Computed values

Within r2SCAN+D3(BJ), W3MoS5Se3 [P3m1] (+1.6% uniaxial strain along [11-20], other dimensions held) is found to have a lowest optical phonon at the zone centre (negative if imaginary) of 15.87 cm⁻¹. GaPbIO6 [P312] (+0.5% biaxial strain in the (0001) plane) was studied in DFT-PBEsol, where its energy relative to the unstrained cell equals 0.540 meV/atom and its mean in-plane stress, positive in tension equals 1.243 GPa. Within DFT-HSE06, hexagonal intermetallic MgNi2Zn3 [P6/mmm, #191] is found to have a density of states within about 0.2 eV of the Fermi level of 0.371 states/eV per atom, a shear modulus (Hill average) of 46.43 GPa, a Young's modulus (Hill average) of 120.8 GPa, an elastic constant C11 of 147.2 GPa, an elastic constant C12 of 68.91 GPa and an elastic constant C13 of 70.04 GPa. rhombohedral Ga5N3As2 [R3m, #160] was studied in DFT-r2SCAN, where its lowest optical phonon at the zone centre (negative if imaginary) equals 50.26 cm⁻¹. Within DFT-PBEsol, Na2La4Ta2S11O [P1] (at 4.5 GPa) (remark: without LO-TO splitting) is found to have a highest zone-center phonon of 609 cm⁻¹. rhombohedral Al4In3P4Sb3 [R3m, #160] was studied in DFT-PBEsol, where its density of states within about 0.4 eV of the Fermi level equals 0.143 states/eV per atom. monoclinic intermetallic Sc2MoAl2Ga [C2/m, #12] (applied [010]–[100] shear of +3.6%) was studied in PET-OMAD-S (machine-learned potential), where its lowest optical phonon at the zone centre (negative if imaginary) equals 102.4 cm⁻¹. rhombohedral hafnium tin carbide [R3m, #160] was studied in HSE03, where its calculated band gap equals 0.00 eV. Within MS-B86bl, tetragonal zinc oxide [P4_2/mnm, #136] is found to have a volume of 12.8 Å³ per atom. In experiments on ZnO (P63mc), the volume is 11.90 Å³/atom (293 K, diffraction). rhombohedral rubidium thallium selenide (RbTlSe) [R3m, #160] was studied in vdW-DF-C09, where its electron effective mass equals 0.68 electron masses. Nb2Au3 [Immm] was studied in DFT-PBEsol, where its calculated band gap equals 0.00 eV. Within DFT-r2SCAN, rhombohedral lanthanum rhodium germanide (La2Rh3Ge) [R-3m, #166] (same cell size and shape as Y2Rh3Ge) is found to have a mean distance to the nearest neighbour of 2.661 Å and a mean distance from the La site to its 16 nearest neighbours of 3.160 Å. trigonal calcium manganese phosphide (CaMn2P2) [P-3m1, #164] was studied in r2SCAN+SOC, where its density of states within about 0.2 eV of the Fermi level equals 0.665 states/eV per atom, its largest spin moment on one atom equals 3.025 μB and its largest orbital moment on one atom, in size equals 0.006 μB. When it is measured, the ordered moment is 4.2 μB (single crystal, for Mn, 6 K, single-crystal neutron diffraction). Within DFT-HSE06, monoclinic Al2Cs2As2S [C2/m, #12] (8 GPa) is found to have a lattice constant a of 12.62 Å, a lattice constant b of 3.879 Å, a lattice constant c of 8.440 Å, a density of 4.827 g/cm³, a mean distance to the nearest neighbour of 2.571 Å and a shortest distance from As to its first shell of neighbours of 2.425 Å. BaClBr [R-3m] was studied in HSE06+BSE, where its binding energy of the lowest direct exciton equals 0.771 eV, its energy of the lowest bright exciton equals 5.661 eV and its refractive index at 589 nm with excitons equals 1.908. Within GAM, hexagonal intermetallic LaIrAu [P-6m2, #187] (remark: doubtful: it relaxed to a cell whose proportions differ from the given one's by over 8%) is found to have a density of states within about 0.2 eV of the Fermi level of 0.854 states/eV per atom, a mean Fermi velocity of 2.736 10⁵ m/s, an elastic constant C11 of 113.1 GPa, an elastic constant C12 of 116.1 GPa, an elastic constant C13 of 67.46 GPa and an elastic constant C33 of 38.94 GPa. Within DD-r2SCANH+SOC, trigonal HfYSbO6 [P312, #149] is found to have a calculated smallest direct gap of 6.473 eV. Cu2CdHfS2Se2 [Fmm2] was studied in DFT-PBEsol, where its volume equals 22.0 Å³ per atom. Within HISS, rhombohedral Ge3Si [R3m, #160] is found to have a calculated smallest direct gap of 1.347 eV. Within DFT-r2SCAN, hexagonal yttrium palladium phosphide (YPdP) [P6_3/mmc, #194] (+2% (0001) biaxial strain) is found to have a strain normal to the (0001) plane of -1.924 %. Within DFT-PBEsol, trigonal Cd3MgSeTe3 [P3m1, #156] (uniaxially strained by -1.5% along [11-20]) (remark: without LO-TO splitting) is found to have a highest zone-center phonon of 265 cm⁻¹. Cu2TaNbO6 [C2/m] was studied in DFT-PBEsol, where its volume equals 13.8 Å³ per atom. Within MACE-MPA-0 (machine-learned potential), rhombohedral magnesium copper silicide (Mg2Cu3Si) [R-3m, #166] (remark: without LO-TO splitting) is found to have a highest zone-center phonon of 375 cm⁻¹. TaRhNi [P63/mmc] was studied in DFT-PBEsol, where its shear modulus (Hill average) equals 89.78 GPa, its Young's modulus (Hill average) equals 241.9 GPa, its elastic constant C11 equals 417.1 GPa, its elastic constant C12 equals 257.6 GPa, its elastic constant C13 equals 131.1 GPa and its elastic constant C33 equals 503.7 GPa.